Compound	Space group	System	expt.	Theory	Remark	Result
orthorhombic Ni2CoFeB2	#42	(110)-oriented surface, film thickness 3.6 Å	-	GGA-PBEsol	-	mean nearest-neighbor separation 1.941 Å; slab thickness between the outermost nuclei 2.461 Å; shortest interatomic contact 1.822 Å
orthorhombic NiCoSi2	#26	(010)-oriented surface, film thickness 11.5 Å	-	rev-vdW-DF2	-	E_vac − EF 4.48 eV
Al	Fm-3m	(001) surface, 14.1 Å film	work function = 4.41 eV (fcc, (001) face)	DFT-LDA	-	E_vac − EF 4.35 eV
monoclinic ordered Hf0.8Zr0.2Se2	#12	two-dimensional (2D) nanosheet, layer number N = 1	-	r2SCAN meta-GGA	doubtful: it includes the strain energy of another functional's geometry	formation energy from the elements -1.55 eV/atom
tetragonal ordered ZrGe0.5Si0.5O4	#82	neutral v_Zr (site 1 of 2), 24-site supercell, all Δμ = 0 relative to the elemental phases	-	WC	doubtful: it includes the strain energy of another functional's geometry	defect formation enthalpy ΔHf 17.15 eV
rutile SnO2	#136	(100)-oriented surface, film thickness 11.9 Å	SnO2 (rutile, P42/mnm): ionisation energy = 8.5 eV	HSEsol	-	ionisation energy 9.25 eV
rhombohedral RuTa	#166	(11-20)-oriented surface, film thickness 4.4 Å	-	GGA-PBEsol	-	mean nearest-neighbor separation 2.620 Å; slab thickness between the outermost nuclei 2.662 Å; shortest interatomic contact 2.560 Å
TaMoSe4	Cm	-	-	r²SCAN+rVV10	-	mean layer spacing 6.402 Å
alpha-Mg3Sb2	-	Ga_Mg (7-fold site), 1-in-27 replacement	-	r2SCAN meta-GGA	-	calculated occupied-unoccupied gap 0.000 eV
trigonal CdZn2Mg3Te6	#157	-	-	GGA-PBEsol	-	formation energy from the elements -0.60 eV/atom
trigonal Sc3C2F	#164	neutral v_F, 24-site supercell, all Δμ = 0 relative to the elemental phases	-	r2SCAN meta-GGA	-	defect formation enthalpy ΔHf 6.15 eV
monoclinic MoW2S5Te	#8	two-dimensional (2D) nanosheet, layer number N = 1	-	GGA-PBE	doubtful	electron effective mass m* 0.48 m₀
trigonal NbWS3Te	#156	neutral v_W, supercell of 24 atoms	-	PBE+D3(BJ)	doubtful	near-Fermi-level density of states (DOS, window half-width ≈ 0.4 eV) 0.807 states/eV per atom
GaSb	-	(110)-cut slab, roughly 9 Å in thickness, outermost Sb sites occupied by N	-	GGA-PBE	-	mean nearest-neighbor separation 2.216 Å; geometric thickness (center to center of the outermost atoms) 5.026 Å; shortest interatomic distance between a substituted site and the remainder of the film 1.915 Å
rhombohedral ordered Mg0.5Cd0.5Sc2Al	#166	Ag_Mg, 1-in-4 replacement	-	optB88-vdW	doubtful: it includes the strain energy of another functional's geometry	energy of substitution -0.29 eV
monoclinic AlCl3	#12	two-dimensional (2D) nanosheet, number of layers: 2	-	r²SCAN+D4	doubtful	electron effective mass m* 1.17 m₀